[WC] NiSi2P3 in Imm2, #44: mean atomic volume = 17 Å3/atom
[PET-MAD-S 1.6 (machine-learned potential)] Sr4Cu4Si3Ge5 in Cm, #8: mean atomic volume = 20 Å3/atom
[PET-OMat-S (machine-learned potential)] Pd4Ag in R-3m, #166: mean atomic volume = 16 Å3/atom
[PBEsol] LaRuIn4 in Pmma, #51: mean atomic volume = 23 Å3/atom
[r²SCAN] TaMo3Rh2Co2 in Fmm2: mean atomic volume = 14 Å3/atom
[PBEsol] Zr5NbB5 in C2/m, #12: mean atomic volume = 15 Å3/atom
[MACE-MPA-0 (machine-learned potential)] In3AlGa3P2As5 in Cm, #8: mean atomic volume = 25 Å3/atom
[HSE06] Pb2SnSSe2 in Imm2, #44: mean atomic volume = 28 Å3/atom
[SCAN+rVV10] rock-salt HgTe in Fm-3m: mean atomic volume = 27 Å3/atom [experimental value: HgTe (F-43m): volume 33.50 Å³/atom (diffraction)]
[PBEsol] Zr3Cr2N5 in C2/m, #12: mean atomic volume = 10 Å3/atom
[SevenNet-0+D3(BJ) (machine-learned potential)] Sb2OSSe in C2/m, #12: mean atomic volume = 22 Å3/atom
[r²SCAN] Ir3Al4 in C2/m, #12: mean atomic volume = 15 Å3/atom
[SevenNet-l3i5+D3(BJ) (machine-learned potential)] CaBiSe2F in P4/nmm, #129: mean atomic volume = 23 Å3/atom
[MACE-MPA-0 (machine-learned potential)] Sc4CuAg3O8 in R-3m, #166: mean atomic volume = 14 Å3/atom
[r²SCAN] Cu3Al2Te6 in R3: mean atomic volume = 28 Å3/atom
[HSE06] Ag2TlAsS4 in I222, #23 (remark: doubtful): mean atomic volume = 24 Å3/atom